First-principles data

formula & space group & system & functional & remark & result & experiment \\
\hline
trigonal Au$_3$Bi$_3$In$_2$Sn intermetallic & P3m1 & +3% biaxial strain in the (0001) plane & PBE & doubtful & strain energy 8.360 meV/atom & - \\
triclinic Ag$_2$PbP$_2$O$_7$ (silver lead pyrophosphate) & P-1 & -3% uniaxial strain along [100] & PBEsol & - & longest O bond length in the first coordination shell 1.635 Å & - \\
trigonal InAsO$_4$ (indium arsenate) & P3$_1$21 & +1.6% biaxial strain in the (0001) plane & PBEsol & - & electron effective mass m* 0.38 m_0 & - \\
Si2P2O & Cmc21 & - & SevenNet-l3i5 (machine-learned potential) & - & B$_0$ 29 GPa & - \\
monoclinic titanium niobium molybdenum silicide TiNbMoSi$_6$ & P2 & - & r²SCAN & - & a-axis length 4.709 Å; cell parameter along the b axis 6.504 Å; c-axis length 4.718 Å; crystallographic density D$_x$ 5.364 g/cm3; mean nearest-neighbour distance 2.534 Å; β (conventional cell) 119.7 ° & - \\
simple cubic antimony & - & - & PBE & - & Fermi velocity averaged over the Fermi surface 15.55 10⁵ m/s & - \\
rhombohedral Bi$_3$SbTe$_6$ & R3m & -0.8% biaxial strain in the (0001) plane & SevenNet-0+D3(BJ) (machine-learned potential) & - & V/N 33 Å³/atom & - \\
NaInF4 & R-3m & - & SevenNet-0 (machine-learned potential) & without LO-TO splitting & maximum zone-center phonon frequency (no LO-TO splitting) 451 cm^-1 & - \\
orthorhombic KAsO$_2$ (potassium arsenite) & Pbcm & -2% biaxial strain in the (100) plane & SCAN & - & calculated E$_g$^dir 3.969 eV & - \\
rhombohedral hafnium tantalum carbide HfTaC$_2$ & R-3m & - & vdW-DF-cx & doubtful: it includes the strain energy of another functional's geometry & enthalpy of formation -1.0 eV atom⁻¹ & - \\
K2GeBr6 & P4/mnc & - & HSE06@PBE & - & calculated E$_{gap}$ 1.9 eV & - \\
tetragonal ordered Al$_{0.75}$In$_{0.25}$ & I4/mmm & +2% biaxial strain in the (001) plane & PBEsol & doubtful: the k-mesh, or the interpolation on it, may be too coarse & c-axis length 8.113 Å; crystallographic density D$_x$ 4.303 g/cm3; mean nearest-neighbour distance 2.961 Å; shortest center-to-vertex distance in the Al coordination polyhedron 2.961 Å; longest Al bond length in the first coordination shell 3.051 Å; ε$_⊥$ (normal to the (001) plane) -2.587 % & - \\
anti-Ruddlesden-Popper Ba$_4$Sb$_2$O & - & +3% uniaxial strain along [110] & PBE & - & V/N 37 Å³/atom & unstrained Ba4Sb2O (I4/mmm): volume = 33.55 Å³/atom (diffraction) \\
SnPbO2 & Cm & - & rev-vdW-DF2 & - & V/N 19 Å³/atom & - \\
tetragonal HfPbSi$_2$O$_8$ & I-4m2 & - & PBE & - & V/N 12 Å³/atom & - \\
tetragonal MgWO$_4$ (magnesium tungstate) & I4$_1$/amd & - & LDA & - & electron effective mass m* 1.74 m_0 & - \\
LuAgS2 & I41/amd & -0.8% biaxial strain in the (100) plane & PET-OMat-S (machine-learned potential) & - & V/N 21 Å³/atom & - \\
orthorhombic rubidium erbium iron arsenide RbErFe$_4$As$_4$ & Cmmm & - & PBE & 4f levels left out & calculated lowest unoccupied minus highest occupied band energy on the Brillouin-zone sampling grid (can exceed the band gap, 0 if smaller than 0.1 eV) 0.00 eV & - \\
rhombohedral ordered HgSe$_{0.5}$Te$_{0.5}$ & R3m & - & CHGNet 0.3.0 (machine-learned potential) & - & frequency of the lowest Γ-point optical mode (negative values denote imaginary frequencies) 10.85 cm^-1 & - \\
cubic KSrLaTeO$_6$ & F-43m & on the lattice of AgSrLaTeO6 & r²SCAN & - & calculated E$_{gap}$ 3.3 eV & - \\
Ga2AlN2Sb & P3m1 & - & MACE-MPA-0 (machine-learned potential) & - & enthalpy of formation -0.5 eV atom⁻¹ & - \\
tetragonal AuCu$_2$ intermetallic & I4/mmm & - & EAM (force field) & - & V/N 14 Å³/atom & - \\
W3MoS8 & Imm2 & -3% biaxial strain in the (010) plane & HSE06 & - & calculated E$_{gap}$ 1.5 eV & Mo0.25W0.75S2 (alloy, P63/mmc): band gap = 2.27 eV (1 layer, 300 K, scanning tunnelling spectroscopy) \\
Sb2SeTe2 & - & sheet, +0.5% uniaxial strain along a shortest lattice vector & HSE06@PBE & doubtful & CBM depth below vacuum 4.4 eV & - \\